| Formula | Symmetry | Case | Functional | Remark | Result | measured |
|---|---|---|---|---|---|---|
| Ge₃C | C2/m | - | GFN1-xTB (tight binding) | - | density of states N(E) averaged over approximately E_F ± 0.2 eV 0.245 states/eV per atom | - |
| InScO₃ | P6₃/mmc | under biaxial strain of +1% in the (0001) plane, other dimensions fixed | DFT (PBE) | - | calculated lowest direct band-gap energy E_dir 2.288 eV | - |
| Ga₄Al₂P₅As | Pmm2 | ε_[010] = -0.5%, uniaxial | r2SCAN meta-GGA | - | calculated lowest direct band-gap energy E_dir 1.835 eV | - |
| In₆Se₇ | P2₁/m | - | DFT (PBEsol) | - | a 9.401 angstrom; lattice parameter b 4.067 angstrom; cell length c 17.50 angstrom; density ρ 6.270 g/cm3; average distance from each atom to its closest neighbor 2.719 angstrom; lattice angle β of the conventional cell 100.6 ° | a = 9.433, b = 4.068 Å (300 K, powder X-ray diffraction, on the paper's own axes) |
| ReIrCu₂N₆ | R3̄ | P = 16 GPa | DFT (PBEsol) | - | volume change -5.471 % | - |
| InGa₃N₄ | Amm2 | under biaxial strain of -1% in the (010) plane | GFN1-xTB (tight binding) | - | mean atomic volume 13.7 Å^3/atom | - |
| BaSrZrTiO₆ | Pmm2 | - | r2SCAN meta-GGA | doubtful | hole effective mass m_h* harmonically averaged over directions 1.443 m_0 | - |
| SrCaTiSnO₆ | Pmm2 | - | DFT (PBE) | doubtful: it includes the strain energy of another functional's geometry | enthalpy of formation -2.53 eV/atom | - |
| Ni₃AuInBi | P3m1 | - | LAK | - | density of states N(E) averaged over approximately E_F ± 0.2 eV 0.418 states/eV per atom | - |
| Mn₈Fe₇Ni | Pm3̄m | - | DFT (PBE) | - | enthalpy of formation 0.12 eV/atom | - |
| LiPN2 | I-42d | -0.5% biaxial strain in the (001) plane | optB88-vdW | - | calculated band gap 3.89 eV | - |
| CdHgCl₄ | C2/m | - | PET-OMAD-S+D3(BJ) (machine-learned potential) | - | bulk modulus 25 GPa | - |